When NbTiC [P3̄m1] (4 + 4 superlattice) is calculated with PBEsol, the formation energy is -0.6 eV/atom.

We ran PBEsol on NiMnZr₈ [C2/m] (1 + 1 superlattice) and found that its calculated band gap is 0.0 eV.

We ran PET-OMat-S+D3(BJ) (machine-learned potential) on Cd₅ZnSeSTe₄ [P3m1] (1 + 1 superlattice) and found that its volume is 31 Å³/atom.

We ran r2SCAN+D3(BJ) on NbWSe₂S₂ [P3m1] (4 + 4 superlattice) and found that its density is 6.940 g/cm³, its mean distance to the nearest neighbour is 2.500 Å, its lattice constant a is 3.308 Å, its lattice constant c is 25.18 Å, its mean distance from S to its 3 nearest neighbours is 2.451 Å and its mean distance from Se to its 3 nearest neighbours is 2.549 Å.

When Y4PdAuPb2 [P-1] (2 + 2 superlattice) is calculated with PBEsol, the formation energy is -0.7 eV/atom.

We ran r2SCAN on Ni₃CoMo [Cm] (remark: doubtful) and found that its formation energy is 0.0 eV/atom.

We ran LDA on γ′-Co₃Ti (remark: doubtful) and found that its formation energy is -0.4 eV/atom.

We ran PET-MAD-S 1.6 (machine-learned potential) on Al₂InNAs₂ [P3m1] and found that its elastic constant C44 is 34.15 GPa, its Poisson's ratio (Hill average) is 0.282, its Vickers hardness (empirical estimate) is 6.313 GPa, its longitudinal speed of sound in a polycrystal is 5.486 km/s, its transverse speed of sound in a polycrystal is 3.023 km/s and its elastic Debye temperature is 368.8 K.

We ran rev-vdW-DF2 on Ge₂Po₂TeS [P1̄] (2 + 2 superlattice) and found that its volume is 29 Å³/atom.

We ran MACE-MPA-0 (machine-learned potential) on SnZnAsP [I2₁2₁2₁] (1 + 1 superlattice) and found that its bulk modulus is 66 GPa.

When Pt₂FeMo [P4/mmm] is calculated with PBEsol+DMFT, the calculated band gap is 0.0 eV.

We ran LDA on CaCu2Sn2 [C2/m] and found that its density of states within about 0.4 eV of the Fermi level is 0.369 states/eV per atom.

When SnTi₃N [Cmcm] is calculated with OFR2, the density of states within about 0.4 eV of the Fermi level is 0.625 states/eV per atom.

We ran PET-OMAD-S (machine-learned potential) on CsSbS₂ [R3m] and found that its bulk modulus is 40 GPa.

When phi-AgIn2 [I4/mcm] is calculated with PET-MAD-S 1.6 (machine-learned potential), the volume is 23 Å³/atom. When it is measured, the volume is 22.17 Å³/atom (diffraction).

When GaYGe₂ [P4/mmm] is calculated with HSE06, the formation energy is -0.5 eV/atom.

When PdRhAl4 [P4/mmm] (1 + 1 superlattice) is calculated with PBEsol+DMFT, the largest lasting moment of a d shell in the paramagnet is 0.036 μB, the largest instantaneous moment of a d shell is 1.059 μB and the mass enhancement of the quasiparticles is 1.015.

When a two-dimensional (2D) nanosheet of ZnPbSe₂ is calculated with HSE06 (remark: doubtful), the ionization energy is 3.3 eV.

When Ti₂Si [P4/nmm] is calculated with PET-MAD-S 1.6 (machine-learned potential), the shear modulus (Hill average) is 56.16 GPa, the Young's modulus (Hill average) is 146.3 GPa, the elastic constant C11 is 155.2 GPa, the elastic constant C12 is 115.3 GPa, the elastic constant C13 is 78.79 GPa and the elastic constant C33 is 269.7 GPa.

When Co₆TiTa [P4/nmm] (2 + 2 superlattice) is calculated with MACE-MPA-0 (machine-learned potential), the volume is 12 Å³/atom.

When Cu2PdAuSn2 [I4mm] (1 + 1 superlattice) is calculated with MACE-MPA-0 (machine-learned potential), the shear modulus (Hill average) is 23.94 GPa, the Young's modulus (Hill average) is 65.92 GPa, the highest zone-centre vibration of the computed cell is 175.5 cm⁻¹, the Poisson's ratio (Hill average) is 0.377, the longitudinal speed of sound in a polycrystal is 3.441 km/s and the transverse speed of sound in a polycrystal is 1.530 km/s.

When GaYCO [P6₃mc] is calculated with HSE06, the calculated band gap is 2.5 eV.

When ZnSiSb2 [I-42d] is calculated with r2SCAN, the volume is 28 Å³/atom.

We ran r2SCAN on Pd₅Fe [Cmmm] and found that its formation energy is -0.1 eV/atom.